Calculated properties

r2SCAN meta-GGA run on La₄Ni₂Ag (space group Cmcm) finished: optical reflectivity R at 450 nm = 49 %, optical reflectivity R at 550 nm = 51 %, optical reflectivity R at 633 nm = 58 %, optical reflectivity R at 650 nm = 58 %
r2SCAN+rVV10 run on RhSeF (space group P3m1) finished: compression modulus = 59 GPa
r2SCAN meta-GGA run on LaRuRh₂B (space group P4/mmm) finished: density of electronic states at ε_F = 0.68 per eV per atom
r2SCAN+rVV10 run on UPo₃ (space group P2₁/m) finished: abs(m_spin) on U (SOC) = 2.13 μB
r2SCAN meta-GGA run on Ti₅As₂S (space group Pbam) finished: elastic stiffness constant C11 = 187 GPa, elastic stiffness constant C12 = 119 GPa, elastic stiffness constant C13 = 108 GPa, elastic stiffness constant C22 = 201 GPa, elastic stiffness constant C23 = 118 GPa, elastic stiffness constant C33 = 240 GPa
r2SCAN meta-GGA run on EuYPb₆ (space group P4/mmm) finished: Eu 5d electron count per atom (filled states) = 1.7, occupied Eu 5d band centre relative to E_F = -3.47 eV, Eu 4f electron count per atom (filled states) = 6.9, occupied Eu 4f band centre relative to E_F = -0.64 eV, Y 4d electron count per atom (filled states) = 2.0, occupied Y 4d band centre relative to E_F = -2.39 eV
r2SCAN meta-GGA run on In₈As (space group I4/mmm) finished: As 4p electron count per atom (filled states) = 3.4, occupied As 4p band centre relative to E_F = -2.76 eV
HSE06 hybrid DFT run on Cs₃LaF₇ (space group Cm) finished: calculated E_gap = 1.76 eV
r2SCAN+rVV10 run on C₂₀H₁₈N₂O₂S₂ (space group P1̄) finished: average volume per atom = 9.3 Å³ per atom [lab value: volume 9.63 Å³/atom (100 K, diffraction)]
r2SCAN meta-GGA run on NbPt₄Zn₃ (space group P4/mmm) finished: ΔE_f = -0.66 eV per atom
r2SCAN+rVV10 run on CuHTe (space group P1̄) finished: Te 5p electron count per atom (filled states) = 4.4, occupied Te 5p band centre relative to E_F = -3.24 eV
r2SCAN+rVV10 run on NaCmBr₄ (space group P1̄) finished: energy above the convex hull = 23 meV atom⁻¹, E_coh = 3.81 eV per atom, ρ = 5.49 g cm⁻³, M_tot = 0.00 μB per formula unit, formation energy E_f calculated with spin–orbit coupling (SOC) = -1.930 eV per atom
r2SCAN meta-GGA run on Zr₃Mn₂Au (space group P4/mmm) finished: spectral width of the indefinite-permittivity range = 0.00 eV, interband ε_2 averaged over 800–2500 nm = 31
r2SCAN meta-GGA run on Nb₄GaSb₂ (space group I4/mcm) finished: free-carrier plasma energy without interband screening = 2.43 eV, minimum unscreened ħω_p over polarizations = 1.62 eV, lowest plasmon frequency = 19.28 eV, solar absorptivity of the opaque material = 46 %, T_vis of a 10 nm film = 21 %, spectral width of the indefinite-permittivity range = 0.00 eV
r2SCAN+rVV10 run on KTcP (space group P4/nmm) finished: ΔE_f = -0.46 eV per atom
r2SCAN+rVV10 run on C9H14N2O6 (space group P21) finished: average net Bader charge per C atom = 0.74 e, average net Bader charge per H atom = 0.25 e, average net Bader charge per O atom = -1.24 e, average net Bader charge per N atom = -1.34 e
r2SCAN meta-GGA run on Ta4Nb3Au (space group Pmmm) finished: elastic stiffness constant C11 = 273 GPa, elastic stiffness constant C12 = 159 GPa, elastic stiffness constant C13 = 158 GPa, elastic stiffness constant C22 = 268 GPa, elastic stiffness constant C23 = 146 GPa, elastic stiffness constant C33 = 309 GPa
r2SCAN meta-GGA run on BaCa4Mg (space group Pmma) finished: magnetic moment on the magnesium atom = 0.12 μB
HSE06 hybrid DFT run on ZnBe₂S₃ (space group Fdd2) finished: calculated smallest direct gap = 4.10 eV, calculated band gap with SOC = 4.08 eV
r2SCAN meta-GGA run on ruthenium dioxide (space group Pbcn) finished: largest on-site spin moment (sphere-integrated) = 0.78 μB, stabilization energy of the best altermagnetic state over the best competing magnetic state = -30 meV per magnetic atom
r2SCAN meta-GGA run on Ag₂Zn(CO₃)₂ (space group R3̄) finished: ΔE_f = -1.14 eV per atom
r2SCAN meta-GGA run on Ti₄VCo₅ (space group P4/mmm) finished: elastic stiffness constant C11 = 286 GPa, elastic stiffness constant C12 = 110 GPa, elastic stiffness constant C13 = 112 GPa, elastic stiffness constant C33 = 281 GPa, elastic stiffness constant C44 = 94.0 GPa, elastic stiffness constant C66 = 96.1 GPa
r2SCAN+U run on KMnF₆ (space group P1̄) finished: closest Mn–F contact distance = 1.76 Å, closest K–F contact distance = 2.78 Å
r2SCAN meta-GGA run on Ba₂MgAgZn₂ (space group Ibam) finished: density of electronic states at ε_F = 0.71 per eV per atom